{"formula": "Ga2InAlSb4", "sg": "Pm", "case": "-0.8% (001) biaxial strain", "xc": "PET-OMAD-S (machine-learned potential)", "E(ε) − E(0) [meV atom⁻¹]": 1.151, "mean biaxial stress (tension positive) [GPa]": -0.768}
{"formula": "w-aluminum nitride", "xc": "PET-OMAD-S (machine-learned potential)", "formation enthalpy [eV per atom]": -1.49, "lab value": "formation enthalpy -318 kJ/mol (298.15 K)"}
{"formula": "GaB2N2As", "sg": "P3m1", "case": "using the GaB2N2P cell parameters", "xc": "DFT-LDA", "electronic density of states near the Fermi level (within about 0.2 eV) [states/eV per atom]": 0.058}
{"formula": "GaInSc2O6", "sg": "P-6m2", "xc": "DFT (PBEsol)", "volume per atom [Å³ per atom]": 11.9}
{"formula": "rhombohedral sodium niobium oxide", "sg": "R3c", "xc": "HSE06@PBE", "calculated band gap [eV]": 4.71, "lab value": "NaNbO3 (Pbcm): band gap 3.78 eV (295 K, spectroscopic ellipsometry)"}
{"formula": "Al6P5As", "sg": "C222", "xc": "DFT-LDA", "volume per atom [Å³ per atom]": 20.4}
{"formula": "Ta3ZrSi4", "sg": "Pmm2", "case": "P = 6 GPa", "xc": "DFT (PBEsol)", "calculated band gap [eV]": 0.00}
{"formula": "AuYTl2Cl6", "sg": "Fm-3m", "xc": "DFT (PBEsol)", "effective mass of electrons [m₀]": 0.48}
{"formula": "vanadium monoxide", "sg": "I4/mmm", "xc": "DFT (PBE)", "net magnetic moment μ [Bohr magnetons per atom]": 0.00}
{"formula": "BaCaNb2O6", "sg": "P4/mmm", "case": "+2.25% uniaxial strain along [100], other dimensions held", "xc": "optB88-vdW", "calculated band gap [eV]": 0.00}
{"formula": "Ni3Pd", "sg": "Cmmm", "case": "(100)-plane biaxial strain: -3.6%, cell clamped out of plane", "xc": "DFT (PBE)", "net magnetic moment μ [Bohr magnetons per atom]": 0.55, "lab value": "unstrained Ni0.75Pd0.25 (alloy, Fm-3m): saturation moment per atom 0.59 μB"}
{"formula": "PtTi2TaSi4", "sg": "Pmmm", "xc": "DFT (PBEsol)", "volume per atom [Å³ per atom]": 14.5}
{"formula": "WV2N3", "sg": "P-62c", "xc": "LAK", "formation enthalpy [eV per atom]": -0.96}
{"formula": "NbTi2N3", "sg": "Pmmm", "case": "+0.75% [001]/[010] shear strain", "xc": "vdW-DF", "electronic density of states near the Fermi level (within about 0.4 eV) [states/eV per atom]": 0.451}
{"formula": "scandium(III) oxide", "sg": "R-3c", "xc": "DFT (PBE)", "lowest Γ-point phonon frequency excluding acoustic modes (imaginary reported as negative) [cm^-1]": 194.8, "relative permittivity ε_r (electronic contribution, averaged over directions)": 4.777, "orientationally averaged refractive index in the long-wavelength limit": 2.186, "double refraction (n_e − n_o)": -0.083, "lab value": "Sc2O3 (Ia-3): electronic permittivity 4 (from n squared); Sc2O3 (cubic, Ia-3): refractive index 1.9943 (at 589 nm)"}
{"formula": "Ge2BiAsTe5", "sg": "P3m1", "case": "ordered P3m1 structure with 30% unlike-atom pairs", "xc": "rev-vdW-DF2", "volume per atom [Å³ per atom]": 29.4}
{"formula": "WSSe", "sg": "R3m", "xc": "PBE+D3(BJ)", "a-axis lattice constant [Å]": 3.220, "unit cell dimension c [Å]": 18.55, "ρ_calc [g/cc]": 8.820, "average nearest-neighbor distance [Å]": 2.452, "shortest center-to-vertex distance in the W coordination polyhedron [Å]": 2.412, "d_max from W to its first coordination shell [Å]": 2.533}
{"formula": "CuPt-ordered GaInAs2", "sg": "R3m", "xc": "r2SCAN+rVV10", "incompressibility [GPa]": 65}
{"formula": "colquiriite-type LiCaVF6", "sg": "P-31c", "xc": "LDA (VWN)", "largest local magnetic moment (spin contribution) [Bohr magnetons]": 1.648}
{"formula": "GeSiC2", "sg": "R3m", "xc": "PBE0@PBE", "calculated band gap [eV]": 2.89}
{"formula": "Cu3Ni2", "sg": "C2/m", "case": "-4.5% (001) biaxial strain", "xc": "DFT (PBEsol)", "volume per atom [Å³ per atom]": 10.5}
{"formula": "Sn2ZnGeO4", "sg": "Cm", "case": "P = 2 GPa", "xc": "rev-vdW-DF2", "calculated minimum direct energy gap [eV]": 1.296}
{"formula": "CaZrGa2Pb2", "sg": "Amm2", "xc": "r2SCAN meta-GGA", "electronic density of states near the Fermi level (within about 0.2 eV) [states/eV per atom]": 0.495}
{"formula": "Sc2GaAlO6", "sg": "R3", "xc": "SevenNet-l3i5 (machine-learned potential)", "volume per atom [Å³ per atom]": 10.7}